[r2SCAN] tantalum silicide Ta₂Si in I4/mcm: density = 13.49 g/cm³, energy above competing phases = -4 meV/atom, cohesive energy = 7.47 eV/atom, states at Fermi level = 0.47 per eV per atom; vs experimental value: density 13.54 g/cm³ (X-ray)
[a Pourbaix diagram (r2SCAN, with tabulated energies of ions and oxides)] cadmium zinc sulfide Cd₂ZnS₃ in Imm2, pH: 7: driving force to decompose in water at pH 7 and 1.23 V = 3.83 eV per atom, share of its atoms other than O and H that dissolve or leave as gas at pH 7 and 1.23 V = 100 %, volume of the solids with oxygen that it turns into at pH 7 and 1.23 V, over its own = 0.0
[r2SCAN] Ti-V-Mo compound Ti₂VMo₂ in R3̄m: volume = 15.4 Å³ per atom
[r2SCAN] tantalum beryllium germanide Ta₄BeGe in P4/mcc: formation energy = -0.35 eV per atom
[r2SCAN] copper indium selenide CuInSe₂ in P4̄m2: magnetic moment = 0.00 μB per atom
[r2SCAN+rVV10] H₄Mg₃O₅ in P3̄m1: shear modulus = 45 GPa, Young's modulus = 109 GPa
[r2SCAN] CdAl2GeN4 in Pmn21, (120) surface: surface energy = 1.84 J/m²
[r2SCAN, quasi-harmonic to first order] Sc-Mg-Ru compound Sc₃MgRu₂ in P4/mmm: mean linear thermal expansion at 300 K by r2SCAN = 9.6 10⁻⁶/K, mean linear thermal expansion from 300 to 1000 K by r2SCAN = 10.1 10⁻⁶/K, mean Grüneisen parameter at 300 K by r2SCAN = 1.08, thermal pressure coefficient at 300 K by r2SCAN = 2.24 MPa/K